Simulation summary

[r²SCAN] tetragonal Sc5P4S (No. 87), (310) slab: surface energy per unit area = 0.80 J/m2
[r2SCAN+rVV10] orthorhombic Bi4CaO9 (No. 36): calculated density = 8.52 g/cm³, energy above the lowest-energy combination of other phases = -2 meV atom⁻¹, cohesive energy (E_coh) = 4.22 eV atom⁻¹
[G0W0 from r2SCAN] tetragonal CdLi2I4 (No. 121), start: r²SCAN: lowest direct r2SCAN+G0W0 bandgap = 5.02 eV, offset of the smallest direct gap above the band gap in G0W0 starting from r2SCAN = 0.00 eV
[Boltzmann equation in r2SCAN] zircon-type TaBO4: relative coherence contribution to the lattice thermal conductivity at 300 K (BTE, r2SCAN) = 1.00 %, r2SCAN Boltzmann-transport lattice thermal conductivity anisotropy (highest/lowest direction) at 300 K = 1.21, smallest principal value of the lattice thermal conductivity tensor at 300 K from the Boltzmann transport equation with r²SCAN = 43.14 W m-1 K-1, mean relative phonon linewidth at 300 K (BTE, r2SCAN) = 0.60 %, avg. lattice thermal conductivity (LTC) at 300 K with the r2SCAN meta-GGA = 46.1 W m-1 K-1
[r²SCAN] ScFe3Si2 (P6/mmm): calculated density = 5.54 g/cm³, energy above the lowest-energy combination of other phases = 6 meV atom⁻¹, cohesive energy (E_coh) = 5.03 eV atom⁻¹, DOS at the Fermi level = 0.17 per eV per atom
[r²SCAN] triclinic Nb4CaO10 (No. 1): r2SCAN Boltzmann-transport lattice thermal conductivity κl along the best-conducting direction at 300 K = 3.77 W m-1 K-1
[r2SCAN+rVV10] tetragonal SnGa2MgN4 (No. 121): r2SCAN Boltzmann-transport lattice thermal conductivity κl along the best-conducting direction at 300 K = 70.07 W m-1 K-1
[r²SCAN] triclinic V3Bi2Ca3O14 (No. 2): total magnetic moment per atom = 0.00 Bohr magnetons per atom
[HSE] SnSe2 (I-42d): calculated E_gap = 2.19 eV; vs observed: SnSe2 (P-3m1): band gap 1.2 eV (300 K, optical absorption)
[Boltzmann equation in r2SCAN+U] orthorhombic VO (No. 59) (remark: without scattering by spins): r2SCAN+U Boltzmann-transport phonon thermal conductivity anisotropy factor (highest/lowest direction) at T = 300 K = 1.32, r2SCAN+U phonon thermal conductivity at 300 K in the direction of poorest heat conduction = 55.6 W m-1 K-1, Tr(κph)/3 at 300 K from the phonon Boltzmann equation at the r2SCAN+U level = 63.84 W m-1 K-1
[r2SCAN+rVV10] cubic AgBC4N4 (No. 215): formation energy per atom = 0.33 eV atom⁻¹
[Boltzmann equation in r2SCAN+rVV10] monoclinic In2Ba3P4 (No. 15): relative coherence contribution to the lattice thermal conductivity at 300 K (BTE, r2SCAN) = 8.09 %, r2SCAN Boltzmann-transport lattice thermal conductivity anisotropy (highest/lowest direction) at 300 K = 1.22, smallest principal value of the lattice thermal conductivity tensor at 300 K from the Boltzmann transport equation with r²SCAN = 1.41 W m-1 K-1, mean relative phonon linewidth at 300 K (BTE, r2SCAN) = 1.91 %, r2SCAN BTE lattice thermal conductivity at 300 K, averaged over x, y and z = 1.59 W m-1 K-1
[r²SCAN] Sc4HfN5 (Immm): total magnetic moment per atom = 0.00 Bohr magnetons per atom
[r2SCAN with independent particles and HSEsol's gap, where absorption reaches 1 per μm] monoclinic GaCuTeS (No. 9), gap: own, wavelength: 1000, thickness: 500: photon energy at which the absorption coefficient reaches 1 μm⁻¹ = 1.90 eV
[r²SCAN] rhombohedral OsBaRb2O6 (No. 148): calculated density = 5.60 g/cm³, energy above the lowest-energy combination of other phases = 4 meV atom⁻¹, cohesive energy (E_coh) = 4.66 eV atom⁻¹
[r²SCAN] beta′-RuTa: mean atomic volume = 15.7 Å^3/atom; vs observed: volume 15.79 Å³/atom (diffraction)
[r²SCAN] BaYCuTe3 (Cmcm), (130) surface: surface energy per unit area = 0.35 J/m2
[r2SCAN's bands fitted to HSE06's (with spin-orbit coupling)] tetragonal Ga2ZnS4 (No. 111): electronic band gap used (HSE06 hybrid functional, spin-orbit effects included) = 3.14 eV
[r2SCAN+U] monoclinic CrMgBaF7 (No. 14): calculated E_gap = 4.11 eV
[Boltzmann equation in the hybrid HSE06] Ba3SnN (P21/c), temperature: 300: mean fractional phonon linewidth ⟨Γ/ω⟩ at T = 300 K from HSE06 = 5.4 %, coherence fraction κC/κL at 300 K (HSE06, BTE) = 29.77 %
[r²SCAN] trigonal Hf5N4 (No. 164): formation energy per atom = -1.76 eV atom⁻¹
[r²SCAN] hexagonal TiZnO3: bulk modulus B0 = 194 GPa
[r²SCAN] trigonal PtTl2F6 (No. 164): mean atomic volume = 16.3 Å^3/atom
[r²SCAN] orthorhombic AuCsF4 (No. 71), (100) slab: VBM depth below vacuum = 7.11 eV
[HSE06 with spin-orbit coupling where it matters, over all directions] stannite Cu2ZnSiTe4 (I-42m): me* = 0.25 m₀
[HSE] Ag2SnSeS2 (Cc): calculated E_gap = 0.99 eV
[HSE] Sn3MoO6 (C2/c): calculated min. direct gap = 2.20 eV
[r2SCAN+rVV10] BaSiP2 (C2/c): total magnetic moment per atom = 0.00 Bohr magnetons per atom
[r2SCAN+rVV10] Pd7Te (Fm-3m), (110) surface: surface energy per unit area = 1.71 J/m2
[HSE] rhombohedral UCaO4: total magnetic moment per atom = 0.00 Bohr magnetons per atom
[r²SCAN] GdAl2 (Fd-3m): mean atomic volume = 20.4 Å^3/atom
[r²SCAN] Hf2CS MAX phase: mean atomic volume = 14.8 Å^3/atom